Simulation summary

compound & space group & functional & result & measured \\
\hline
Mo3P2 & P4/mbm & r2SCAN & near-Fermi-level density of states (DOS, window half-width ≈ 0.2 eV) 0.723 states/eV per atom & - \\
Mg2Cd3S5 & I-4m2 & PBEsol & modulus of rigidity (Hill average) 17.70 GPa; E$_{VRH}$ 48.31 GPa; elastic constant C$_{11}$ 90.29 GPa; elastic constant C$_{12}$ 37.37 GPa; elastic constant C$_{13}$ 52.93 GPa & - \\
AuS$_2$I & C222$_1$ & HSE06+D3 & V/N 29.6 Å3/atom & - \\
SnSSe & C2/m & HSE06+D3(BJ) & computed VBM–CBM gap 1.65 eV & SnSSe (alloy, P-3m1): band gap 1.59 eV (nanostructure, diffuse reflectance) \\